In the lab, IrSc (Pm-3m) shows a formation enthalpy of -180 kJ/mol (give or take 0.031, by direct synthesis calorimetry). With rVV10, we obtain for B2 IrSc (Pm-3m) a formation energy from the elements of -1.06 eV per atom.
In the lab, CuS (P63/mmc) shows a volume of 16.97 Å³/atom (diffraction). With MS2, we obtain for covellite CuS (P63/mmc) a V/N of 16.8 Å³/atom.
As measured, YCl3 (C2/m) has a volume of 31.05 Å³/atom (diffraction). With r2SCAN meta-GGA, we obtain for yttrium chloride (YCl3) (C2/m) a V/N of 32.0 Å³/atom.
With PBE0, we obtain for Ru4CeSb12 (Im-3) a total magnetic moment per atom of 0.01 Bohr magnetons per atom.
With RPA, we obtain for cubic calcium titanate (Pm-3m) (single point on the r2SCAN geometry) an atomisation energy per atom of 6.02 eV per atom.
With revPBE, we obtain for Ca2AlTaO6 (P21/c) a formation energy from the elements of -2.89 eV per atom.
In experiments on ZnGeAs2 (I-42d), the formation enthalpy is -73.2 kJ/mol, or -0.19 eV/atom. With DFT (PBE), we obtain for chalcopyrite zinc germanium arsenide a formation energy from the elements of -0.17 eV per atom.
In the lab, Se (P3221) shows a volume of 27.26 Å³/atom (diffraction). With DFT (PBEsol), we obtain for trigonal selenium a V/N of 24.1 Å³/atom.
Calculations on dicalcium cuprate (Ca2CuO3) (Immm) with PBE+D3 yield a bulk elastic modulus of 119 GPa.
Calculations on CdCl2-type cobalt chloride with DFT (PBEsol) yield an electronic dielectric constant of 11.5.
Experimentally, SrHfO3 (Pnma) has a = 4.069 Å (perovskite, on the paper's own axes). Calculations on SrHfO3 (Pnma) with revTPSS yield an a-axis length of 5.808 Å, a cell parameter along the b axis of 8.179 Å and a cell parameter along the c axis of 5.780 Å.
Calculations on KSb5S8 (Pc) with rVV10 yield a formation energy from the elements of -0.46 eV per atom.
As measured, Li2Te (Fm-3m) has a volume of 22.93 Å³/atom (diffraction). Calculations on antifluorite lithium telluride with revPBE yield a V/N of 23.9 Å³/atom.
Calculations on sillenite TiBi12O20 with r2SCAN+rVV10 yield an atomisation energy per atom of 4.35 eV per atom.
Experimentally, Lu5Ge3 (P63/mcm) has a = 8.24, c = 6.17 Å (hexagonal). Calculations on Lu5Ge3 (P6_3/mcm) with r2SCAN+rVV10 yield an a-axis length of 8.215 Å and a cell parameter along the c axis of 6.151 Å.
With revPBE+D3, we obtain for Ir3La (R-3m) a formation energy from the elements of -0.45 eV per atom.